First-principles data

When GaAs (F-43m) is measured, the electron affinity is 4 eV (single crystal, (100) face, photoemission yield spectroscopy). According to PBEsol+D3(BJ), the (100) surface of GaAs in P42/mnm (10.4 Å film) has an electron affinity of 4.17 eV.
According to MS1, a selenium dopant on an oxygen site in anti-ThCr2Si2-type BiLa2O2 (1 out of 10) has a density of states within about 0.4 eV of the Fermi level of 0.185 states/eV per atom.
According to HSE06, a bismuth dopant on an arsenic site (site 2 of 3) in ordered Ga0.8Al0.2P0.4As0.6 in Imm2 (1 out of 15) has a calculated widest gap near the Fermi level of 1.788 eV and a calculated gap between filled and empty levels of 1.788 eV.
According to HSE12s, a hafnium dopant on a calcium site in Ag16Ca6N in Im-3m (1 out of 12) has a density of states within about 0.4 eV of the Fermi level of 0.345 states/eV per atom.
At the r2SCAN+D3(BJ) level, a neutral vacant chlorine site (site 1 of 3) in ordered RuCl2.5I0.5 in Amm2 (cell size N_atoms = 32) shows a mean outward shift of the defect site's first shell of neighbours of 0.044 Å and a largest shift of a host atom of 0.082 Å.
At the vdW-DF2 level, BaSrBi in P4/nmm shows a density of states within about 0.4 eV of the Fermi level of 1.013 states/eV per atom.
At the HSEsol level, a (10-11)-oriented surface of GaIn2Sr4 in R-3m (14.3 Å thick film) shows a density of states within about 0.2 eV of the Fermi level of 0.803 states/eV per atom.
According to HISS, a (1 0 0)-oriented surface of Sc2YN3 in P21/m (5.6 Å thick film) (remark: doubtful: it includes the strain energy of another functional's geometry) has a surface energy of 3.20 J/m2.
According to r2SCAN, the (001) surface of K2CdSnS4 in I-42m (16.8 Å film) has a surface energy of 0.85 J/m2.
According to r2SCAN+SOC, the (100) surface of Mg3S2Se in Immm (5.6 Å film) has an electron affinity of 3.74 eV.
According to HSE06, a neutral yttrium-on-scandium antisite defect in ScYAs2O8 in I-4m2 (cell size N_atoms = 48) has a mean outward shift of the defect site's first shell of neighbours of 0.072 Å and a largest shift of a host atom of 0.074 Å.
According to TM, an iron dopant on a cobalt site in CoSr3C3N3 in P63/m (1 out of 4) has a calculated widest gap near the Fermi level of 0.802 eV and a calculated gap between filled and empty levels of 0.000 eV.
According to MACE-MPA-0 (machine-learned potential), an antimony dopant on a phosphorus site (next to 4 N) in P4N6O in Pnnm (1 out of 16) has a substitution energy of 4.13 eV.
According to r2SCAN+rVV10+SOC, WReSSe3 in Pmn21 has an energy of formation of -0.43 eV/atom.
At the r2SCAN50 level, ordered InCl0.25I0.75 in Cmmm shows a calculated widest gap near the Fermi level of 3.396 eV and a calculated gap between filled and empty levels of 3.396 eV.
According to optB86b-vdW, a (0 0 1)-oriented surface of barium indium oxide in C2/m (11.9 Å thick film) has an ionization energy of 4.90 eV.
At the PBEsol level, a (10-10)-oriented surface of InRhY in P-62m (6.4 Å thick film) shows a work function of 3.34 eV.
According to LDA, a neutral vacant nickel site (site 2 of 3) in ZnNi4Ca2P3 in P-4m2 (relative to the pure elements, supercell of 30 atoms) (remark: doubtful: it includes the strain energy of another functional's geometry) has a defect formation energy of 1.25 eV.
At the optB88-vdW level, a neutral vacant antimony site (5-fold site) in RhIrLaSb2 in P4/nmm (cell size N_atoms = 30) shows a density of states within about 0.4 eV of the Fermi level of 0.649 states/eV per atom.
According to r2SCAN, a neutral interstitial hydrogen atom in Ge7S3Se4 in Cm (relative to the pure elements, supercell of 42 atoms) (remark: doubtful: it includes the strain energy of another functional's geometry) has a defect formation energy of 1.69 eV.
According to HSE12s, Ni substituting for Pt in A15 Mo3Pt in Pm-3n (1 in 8) has a density of states within about 0.4 eV of the Fermi level of 0.798 states/eV per atom.
Measurements on InBa2SbSe5 (Cmc21) find a band gap of 1.92 eV (powder). At the HSE06 level, InBa2SbSe5 in P21 shows a calculated widest gap near the Fermi level of 1.492 eV and a calculated gap between filled and empty levels of 1.492 eV.
According to HSE06, Ga2Al8P4SbAs5 in C2 has a volume of 22.3 Å³/atom.
At the r2SCAN level, Ni4Fe5Mn in Pmmm (remark: doubtful) shows an energy of formation of -0.03 eV/atom.
According to r2SCAN, a neutral vacant nitrogen site (next to 4 Ti and 2 Zr) in ordered Hf0.25Zr0.75TiN in Pm (cell size N_atoms = 24) has a mean outward shift of the defect site's first shell of neighbours of 0.055 Å and a largest shift of a host atom of 0.109 Å.
According to rVV10, a sheet of TaWS3Se in Cm (3 layers) (remark: doubtful) has a work function of 5.96 eV.
At the HSE06 level, a silver dopant on a zinc site in Zn3Mg4O7 in R3 (1 out of 6) shows a calculated widest gap near the Fermi level of 1.788 eV, a calculated gap between filled and empty levels of 1.605 eV, a net spin moment of the cell of 1 μB and a largest spin moment on one atom of 0.458 μB.
At the HSE06 level, a (0001)-oriented surface of Ga2Au2Sb in P63/mmc (6.4 Å thick film) (remark: doubtful: it includes the strain energy of another functional's geometry) shows a surface energy of 0.63 J/m2.
According to HSE03, the (100) surface of Ta8Nb5 in P-1 (15.7 Å film) has a work function of 4.12 eV.
According to LDA, a (0 1 0)-oriented surface of MnBiSe3 in P21/m (12.7 Å thick film) has a density of states within about 0.2 eV of the Fermi level of 0.421 states/eV per atom, a spin polarisation near the Fermi level of 0.10 % and a largest spin moment on one atom of 3.458 μB.
At the HSE06 level, a (1 0 0)-oriented surface of In2SrI4 in C2/m (12.2 Å thick film) shows an electron affinity of 2.98 eV.
According to r2SCAN, a tin dopant on an indium site in In3RhLa3Si2 in P31m (1 out of 9) has a density of states within about 0.4 eV of the Fermi level of 0.430 states/eV per atom.